Formula; Symmetry; System; Method; Remark; Result; experiment
orthorhombic zinc silicon nitride; Pna2_1, no. 33; +1.5% uniaxial strain along [100]; optB88-vdW; -; "directionally averaged hole effective mass (harmonic mean) 1.171 m0; E(ε) − E(0) 2.012 meV per atom; uniaxial stress (tension positive) 4.441 GPa"; -
calcite-type zinc carbonate; -; -; GLLB-SC; -; directionally averaged hole effective mass (harmonic mean) 1.791 m0; -
GaAlN2; P3m1; -; r²SCAN; -; directionally averaged hole effective mass (harmonic mean) 0.700 m0; -
HfZr2TiO8; Cmm2, no. 35; -3% biaxial strain in the (001) plane; GGA-PBEsol; -; "directionally averaged hole effective mass (harmonic mean) 1.917 m0; E(ε) − E(0) 26.05 meV per atom; avg. in-plane stress (+ = tension) -11.60 GPa"; -
SnSi3O8; P2/m; -1.5% uniaxial strain along [001]; vdW-DF; -; directionally averaged hole effective mass (harmonic mean) 1.380 m0; -
In3AlP2As2; Cm, no. 8; +2% biaxial strain in the (001) plane; vdW-DF-C09; -; directionally averaged hole effective mass (harmonic mean) 0.108 m0; -
SnSi5C6; R3, no. 146; +1.6% biaxial strain in the (0001) plane, other dimensions held; PBE+D3(BJ); -; directionally averaged hole effective mass (harmonic mean) 0.611 m0; -
GaAl4P4As; R3m, no. 160; at 2 GPa; DFT-LDA; -; directionally averaged hole effective mass (harmonic mean) 0.317 m0; -
Ba3ZrTi2O9; Pmm2, no. 25; at 1.5 GPa; GGA-PBEsol; doubtful; directionally averaged hole effective mass (harmonic mean) 1.265 m0; -
Sn4Se5S3; Cm, no. 8; +1% biaxial strain in the (010) plane; LAK; doubtful; directionally averaged hole effective mass (harmonic mean) 0.694 m0; -
cubic perovskite rubidium lead bromide; -; -; r²SCAN; -; directionally averaged hole effective mass (harmonic mean) 0.174 m0; -
alpha-titanium nitride bromide; Pmmn, no. 59; +1.5% biaxial strain in the (001) plane, other dimensions held; PBE+D3(BJ); doubtful; directionally averaged hole effective mass (harmonic mean) 0.259 m0; -
CdZn2S2Se; P3m1; +2.4% biaxial strain in the (0001) plane; GGA-PBEsol; -; "directionally averaged hole effective mass (harmonic mean) 0.290 m0; E(ε) − E(0) 8.290 meV per atom; avg. in-plane stress (+ = tension) 2.604 GPa"; -
AgAuO; Cmme; -; r²SCAN; -; directionally averaged hole effective mass (harmonic mean) 0.393 m0; -
alpha-Si3N4; P31c; +1.6% uniaxial strain along [11-20]; GFN1-xTB (tight binding); doubtful; directionally averaged hole effective mass (harmonic mean) 2.350 m0; -
delafossite YCuO2; R-3m, no. 166; at 1.5 GPa; r²SCAN; doubtful; directionally averaged hole effective mass (harmonic mean) 2.996 m0; -
In3BN4; P3m1, no. 156; -; DFT-LDA; -; directionally averaged hole effective mass (harmonic mean) 0.154 m0; -
Ge4S2SeTe; Pm, no. 6; -1% biaxial strain in the (001) plane; rSCAN; -; directionally averaged hole effective mass (harmonic mean) 0.428 m0; -
HfTi3O8; P2, no. 3; +2% biaxial strain in the (001) plane; r²SCAN; -; "directionally averaged hole effective mass (harmonic mean) 1.811 m0; avg. in-plane stress (+ = tension) 6.657 GPa"; -
Hf2GeSiO8; I-4, no. 82; +2% biaxial strain in the (100) plane; GGA-PBEsol; -; directionally averaged hole effective mass (harmonic mean) 1.362 m0; -
HfO2; P42/nmc; -; r²SCAN; doubtful; "directionally averaged hole effective mass (harmonic mean) 1.267 m0; G_VRH 64.43 GPa; Voigt-Reuss-Hill Poisson ratio ν_VRH 0.355"; "HfO2 (P21/c): shear modulus = 109.2 GPa (powder, sonic resonance at room temperature); HfO2 (phase not stated): Poisson's ratio = 0.2"
CdZnTe2; R3m, no. 160; -2.4% biaxial strain in the (0001) plane; revTPSS; -; directionally averaged hole effective mass (harmonic mean) 0.196 m0; -
Zn2Ge2AsP3; C2, no. 5; at 4.5 GPa; SCAN; -; directionally averaged hole effective mass (harmonic mean) 0.215 m0; -
GaBP2; R3m, no. 160; -; GGA-PBEsol; doubtful: the gap is so narrow that the bands may be inverted; directionally averaged hole effective mass (harmonic mean) 0.260 m0; -